DFT results

Formula & Symmetry & Theory & Volume [Å³ per atom] & experimental value \\
\hline
ErTl$_3$ & Pm-3m, #221 & DFT (PBE) & 27 & volume = 25.32 Å³/atom (diffraction) \\
chalcopyrite AgAlTe$_2$ & - & DFT (PBE) & 31 & volume = 29.31 Å³/atom (diffraction) \\
Sr$_3$Cr$_{10}$O$_{16}$ & P2$_1$/m, #11 & r²SCAN+U & 12 & - \\
Cs$_2$Pb$_2$S$_3$ & C2, #5 & DFT (r2SCAN) & 41 & - \\
AgSbSBr$_2$ & Cmcm, #63 & optB86b-vdW & 25 & - \\
Rb$_2$CoI$_4$ & I-42m, #121 & r²SCAN+U+rVV10 & 41 & Rb2CoI4 (P21/m): volume = 43.51 Å³/atom (diffraction) \\
Li$_3$V$_7$O$_{10}$ & P1, #1 & r²SCAN+U & 9 & - \\
TiW2B4C & P63/mmc & DFT (r2SCAN) & 9 & - \\